Calculated properties

formula & space group & case & theory & remark & result & expt. \\
\hline
Si3CGe2 & Cm & As substituting for C (site 2 of 2), 1 in 6 & r2SCAN & - & mean density of states in a window of roughly ±0.4 eV centred on EF 0.089 states/eV per atom & - \\
BiSbS3 & Cm, No. 8 & - & HSE06@PBE & - & computed VBM–CBM gap 1.5 eV & - \\
CsTlClBr & P4mm & (110) surface, 10.3 Å film & PBE & - & VBM depth below vacuum 5.2 eV & - \\
alpha-GeSe & Pnma & - & PBEsol & - & computed lowest direct bandgap 0.821 eV & smallest direct gap = 1.15 eV (single crystal, room-temperature absorption) \\
ZrGeSi4O12 & C222, No. 21 & - & PBEsol & - & V/N 16 Å³ per atom & - \\
Ga6Te3SeS2 & - & 2D sheet & rev-vdW-DF2 & doubtful & electron affinity χ 4.5 eV & - \\
hafnium niobium sulfide HfNbS4 & P-3m1, No. 164 & neutral sulfur vacancy (VS) (next to 3 Hf), 24-atom cell & r²SCAN+D3(BJ) & - & mean density of states in a window of roughly ±0.4 eV centred on EF 0.496 states/eV per atom & - \\
hafnium titanium nitride HfTiN2 & Pmmn, No. 59 & tungsten substitutional on titanium (WTi), 1 in 8 & PBEsol & - & substitution energy E_sub 3.5 eV & - \\
intermetallic Mg3La3Tl2Ga & P-6, No. 174 & - & PET-OMat-S (machine-learned potential) & - & VRH shear modulus G 28.65 GPa; Young's modulus (Voigt–Reuss–Hill average) 71.15 GPa; highest Γ-point phonon frequency of the simulation cell 219.5 cm⁻¹; mixing enthalpy with respect to P-62m MgLaTl and P-62m MgLaGa 2.156 meV/atom & - \\
lithium tantalum niobium oxide Li2TaNbO6 & R3, No. 146 & molybdenum substitutional on tantalum (MoTa), 1 in 4 & PBEsol & - & a-axis lattice constant 5.128 Å; lattice parameter c 13.76 Å; average of the 6 shortest interatomic distances from the doping site 1.955 Å; relative change in volume per atom -0.405 % & - \\
ZrO2 & P42/nmc & (100) surface, 5.4 Å film & PBEsol & - & electron affinity χ 2.4 eV & ZrO2 (phase not stated): electron affinity = 2.4 eV \\
ruthenium cobalt nickel germanide RuCoNiGe6 & P3m1, No. 156 & arsenic substitutional on germanium (AsGe) (next to 1 Co, 6 Ge and 3 Ru), 1 in 24 & r2SCAN & doubtful: it includes the strain energy of another functional's geometry & substitution energy E_sub -0.1 eV & - \\